{"formula": "CoCuRu", "sg": "Pmm2, No. 25", "xc": "LDA", "net magnetic moment [μB per atom]": 0.5}
{"formula": "Hf2OBr5", "sg": "I4/mmm, No. 139", "xc": "SevenNet-l3i5 (machine-learned potential)", "formation energy [eV per atom]": -1.6}
{"formula": "Cs2KRbMg2Cd2Sb4", "sg": "Fmm2", "case": "-1.2% uniaxial strain along [100]", "xc": "HSE06", "lattice constant a [Å]": 9.640, "lattice constant b [Å]": 9.774, "lattice constant c [Å]": 18.01, "density [g/cm³]": 4.504, "mean distance to the nearest neighbour [Å]": 3.196, "shortest distance from Rb to its first shell of neighbours [Å]": 3.685}
{"formula": "PtY2", "sg": "Pnma, No. 62", "case": "+2% (100) biaxial strain, out-of-plane dimension fixed", "xc": "r2SCAN", "density of states within about 0.4 eV of the Fermi level [states/eV per atom]": 0.904, "energy relative to the unstrained cell [meV/atom]": 10.07, "mean in-plane stress, positive in tension [GPa]": 3.111}
{"formula": "SnCd3Cu2", "sg": "Cmmm, No. 65", "xc": "HSE06", "formation energy [eV per atom]": 0.1}
{"formula": "SnCsS3", "sg": "P-1, No. 2", "xc": "LDA", "remark": "doubtful: it includes the strain energy of another functional's geometry", "formation energy [eV per atom]": -0.9}
{"formula": "C31H27NO", "sg": "P1, No. 1", "xc": "rVV10", "lattice constant a [Å]": 7.143, "lattice constant b [Å]": 9.299, "lattice constant c [Å]": 18.25, "density [g/cm³]": 1.302, "mean distance to the nearest neighbour [Å]": 1.143, "shortest distance from N to its first shell of neighbours [Å]": 1.475, "measured": "a = 7.284, b = 9.462, c = 18.426 Å (single crystal, single-crystal X-ray diffraction, on the paper's own axes)"}
{"formula": "Sc3Zn2In", "sg": "P4/mmm", "xc": "LDA", "volume [Å³ per atom]": 18}